DFT results

According to DFT-r2SCAN, ordered In0.125Ga0.875N (Cm, no. 8) has an E_form of -0.55 eV atom⁻¹.

According to DFT-r2SCAN, interstitial Se in YAl3N4 (Cm) has a volume occupied by a single inserted Se atom of 29.7 Å3 and a Se-induced change in net cell magnetic moment (one atom added) of 0.00 μB.

At the DFT-HSE06 level, wurtzite GaN (P6_3mc, no. 186) shows a calculated E_g (direct) of 3.16 eV and a calculated band gap in the presence of spin-orbit coupling of 3.16 eV. Experimentally, GaN (P63mc) has a band gap of 3.39 eV (wurtzite, 298 K) and a band gap of 3.44 eV (2H, direct).

At the DFT-r2SCAN level, Au8CrO4(AsO4)7 (C2, no. 5) shows an E_form of -0.83 eV atom⁻¹.

According to DFT-r2SCAN, Heusler ScCu2Ga has a minimum swap energy ΔE_swap over pairs of unlike atoms of 0.93 eV.

At the DFT-r2SCAN level, a (1 1 6)-oriented surface of Pd4Au3Al (I4/mmm, no. 139) shows a surface energy per unit area of 1.38 J m⁻².

At the DFT-r2SCAN level, a (1 3 0)-oriented surface of ThHf4N6 (Cmcm, no. 63) shows a surface energy per unit area of 1.51 J m⁻².

At the G₀W₀@r2SCAN (with r2SCAN's spin-orbit coupling added) level, ordered Mg0.25Zn0.75Se (I-42m, no. 121) shows a calculated G0W0+SOC direct band gap of 3.02 eV and a calculated G₀W₀+SOC gap difference E_g(direct) − E_g(fundamental) of 0.00 eV.

At the the study of a defect (r2SCAN, along one configuration coordinate) level, a Mn_Pt center in Zr3Pt3Sb4 (I-43d, no. 220) shows a defect luminescence FWHM at 300 K of 0.17 eV.

According to DFT-r2SCAN, the (210) surface of CrCoGa2 (Fm-3m) has a surface energy per unit area of 1.50 J m⁻².

At the DFT-r2SCAN level, Ti2PbC (P63/mmc) (no spin) shows a cell volume per atom of 15.6 Å3/atom.

According to RPBE, a (2 0 1)-oriented surface of Ni3O4 (Cmmm, no. 65) has a DFT (RPBE) adsorption energy for H* of -1.05 eV, a RPBE adsorption energy of CH3 of 1.13 eV and a RPBE adsorption energy of H relative to that of CH3 of -2.18 eV.

At the DFT-HSE06 level, Sc11InAl12N24 (Pm, no. 6) shows a magnetic moment of 0.00 μB/atom.

According to DFT-HSE06, wurtzite BP (P6_3mc, no. 186) has a cell volume per atom of 11.6 Å3/atom. In the lab, BP (F-43m) shows a volume of 11.77 Å³/atom (diffraction).

At the DFT-r2SCAN level, BaRu4Sb12 (Im-3, no. 204) shows a density of 8.06 g cm⁻³, an E_compound − E_competing phases of -25 meV/atom, a cohesive energy of 3.79 eV atom⁻¹ and a density of states at the Fermi level of 0.38 per eV per atom.

At the DFT-r2SCAN level, Sc2SbSe (Pnma, no. 62) shows a cell volume per atom of 23.4 Å3/atom.

According to DFT-r2SCAN, the (10-10) surface of Y3Rh2In3 (P-62m) has a work function φ of 3.74 eV.

At the r2SCAN+rVV10 level, a (1 1 -1)-oriented surface of Pb7Sn8NbTe16 (Cm, no. 8) shows a surface energy per unit area of 0.36 J m⁻².

At the r2SCAN+rVV10 level, Nd3TaO4Cl6 (P6_3/m, no. 176) shows a density of 5.40 g cm⁻³ and an E_compound − E_competing phases of 13 meV/atom.

At the r2SCAN+U level, Mn2As2O7 (C2/m, no. 12) shows a bulk modulus of 112 GPa.

According to DFT-r2SCAN, NiAu3 (P4/mmm, no. 123) has an E_form of 0.05 eV atom⁻¹.

According to DFT-r2SCAN, TiGaGe (Cmcm, no. 63) has an E_ads(H) − E_ads(N) (r2SCAN) of 0.537 eV.

According to DFT-r2SCAN, a (0 0 1)-oriented surface of BaSeO3 (P2_1/m, no. 11) has a VBM depth below vacuum of 5.64 eV.

According to DFT-r2SCAN, BaPd3Zn2 (P6/mmm, no. 191) has a cell volume per atom of 19.0 Å3/atom.

According to r2SCAN+U, pyrochlore Y2V2O7 has a bulk modulus of 211 GPa.

According to r2SCAN+rVV10, CuHg2GaSe4 (I-4, no. 82) has a bulk modulus of 62 GPa.

According to DFT-r2SCAN, CdIn2SnP4 (I-42m, no. 121) has a cell volume per atom of 25.6 Å3/atom.

According to DFT-r2SCAN, Ag2AlBSe4 (I-4) (remark: no self-trapped carrier was found) has a self-trapping energy of the hole polaron of 0.00 eV.

According to DFT-r2SCAN, GaTi3N2 (P63/mmc) has a bulk modulus of 195 GPa.

According to r2SCAN+rVV10, Sc4C2S (Cmcm) has a G of 83 GPa and an E-modulus of 202 GPa.

According to HSE06, as a correction to r2SCAN, a (02-21)-oriented surface of Ba3La4O9 (R3, no. 146) (remark: a learned potential puts a cut that couldn't be used 0.19 J/m² lower) has an electron affinity (EA) from the HSE06 hybrid functional of -0.40 eV and an ionisation energy calculated with HSE06 of 4.01 eV.

According to DFT-r2SCAN, Tb2SeS (R-3m) has a density of 7.86 g cm⁻³, an E_compound − E_competing phases of -7 meV/atom and a density of states at the Fermi level of 0.32 per eV per atom.